We ran LAK on PbCd2Te3 [P3m1] and found that its average volume per atom is 41.4 Å^3/atom. When Ga5AlN3Sb3 [Pm] (-1% biaxial strain in the (010) plane) is calculated with DFT-PBE, the average volume per atom is 22.4 Å^3/atom. When Tl5VO5 [C2/m] is calculated with PBE+U, the average volume per atom is 19.8 Å^3/atom. As measured, CuGaO2 (R-3m) at ambient pressure has a volume of 11.32 Å³/atom (diffraction). We ran r²SCAN+D3(BJ) on CuGaO2 [I4mm] (at 4 GPa) and found that its average volume per atom is 12.1 Å^3/atom. When NaAlTe2 [I4/mcm] (+4.5% uniaxial strain along [100]) is calculated with SCAN, the average volume per atom is 29.1 Å^3/atom. We ran PET-MAD-S 1.6+D3(BJ) (machine-learned potential) on GeSiN2O [Cm] (-2.4% biaxial strain in the (100) plane) and found that its average volume per atom is 12.1 Å^3/atom. We ran DFT-PBEsol on ordered InAs0.75P0.25 [P-43m] (+1.5% uniaxial strain along [001]) and found that its average volume per atom is 27.6 Å^3/atom. When unstrained SnO2 (P42/mnm) is measured, the volume is 11.91 Å³/atom (diffraction). When rutile SnO2 [P4_2/mnm] (+3% biaxial strain in the (001) plane) is calculated with MACE-MPA-0 (machine-learned potential), the average volume per atom is 13.0 Å^3/atom. Measurements on ZnTe (F-43m) find a volume of 28.22 Å³/atom (diffraction). When ZnTe [P6422] is calculated with PET-OMat-S (machine-learned potential), the average volume per atom is 26.6 Å^3/atom. When FeCoPt3Ni3 [Pmm2] is calculated with PET-OMat-S (machine-learned potential), the average volume per atom is 12.9 Å^3/atom. We ran DFT-PBEsol on Ba2CuTe3 [P-6] (at 2 GPa) and found that its average volume per atom is 43.2 Å^3/atom. When NaLiAs2Se4 [Cm] is calculated with PET-OMat-S (machine-learned potential), the average volume per atom is 24.3 Å^3/atom.